According to PBE+D3(BJ), WMoS$_{2}$Se$_{2}$ in P3m1, #156 (+1.2% biaxial strain in the (0001) plane) has a mean atomic volume of 18.9 Å^3/atom.
At the r2SCAN+D3(BJ)-ATM level, LiHgB$_{2}$C$_{2}$ in P-3m1, #164 (at 2 GPa) shows a N(E) within ~0.2 eV of E$_{F}$ of 0.220 states/eV per atom.
Experimentally, HgAl2S4 (I-4) at ambient pressure has a = 5.488, c = 10.26 Å (diffraction). Experimentally, HgAl2S4 (tetragonal, chalcopyrite type, I-4) at ambient pressure has a density of 4.11 g/cm³ (X-ray density). According to DFT (PBEsol), HgAl$_{2}$S$_{4}$ in I-4, #82 (at 2 GPa) has a lattice parameter a of 5.427 Å, a unit-cell edge length c of 10.09 Å, a crystal density of 4.276 g/cm3, a nearest-neighbor distance averaged over all atoms of 2.292 Å and an avg. NN distance at the S site (3 neighbors) of 2.344 Å.
At the optB88-vdW level, InGaSeTe in P3m1, #156 (+5.4% shear strain between [11-20] and [1-100]) shows a theoretical band gap of 0.24 eV.
According to DFT (PBE), K$_{5}$CsS$_{6}$ in Amm2, #38 (remark: doubtful) has a directionally averaged hole effective mass (harmonic mean) of 2.895 m₀.
According to DFT (PBEsol), NaLiNb$_{2}$O$_{6}$ in R3, #146 (at 4 GPa) (remark: without LO-TO splitting) has a highest Γ-point phonon frequency of 909 1/cm.
At the PET-OMat-S (machine-learned potential) level, ErZrC$_{4}$ in Pmmm, #47 shows a mean atomic volume of 10.4 Å^3/atom.
At the MS2 level, cubic VFeSb shows a directionally averaged hole effective mass (harmonic mean) of 1.055 m₀.
According to GFN1-xTB (tight binding), 4H-germanium (+1% biaxial strain in the (0001) plane) has an E$_{strain}$ of 2.120 meV per atom and an average of the two in-plane principal stresses (tension taken as positive) of 1.356 GPa.
At the vdW-DF-C09 level, Hf2ZrWC4 in C2/m shows a N(E) within ~0.2 eV of E$_{F}$ of 0.305 states/eV per atom.
Experiment gives YScO3 (phase not stated) a band gap of 5.8 eV (film, co-sputtered on Ge). At the HSE06 hybrid DFT level, yttrium scandate (YScO$_{3}$) in R-3c, #167 (on the lattice of BiScO3) shows a theoretical band gap of 5.18 eV.
At the DFT (PBE) level, In$_{3}$Al$_{2}$As$_{5}$ in Imm2, #44 shows a theoretical band gap of 0.46 eV.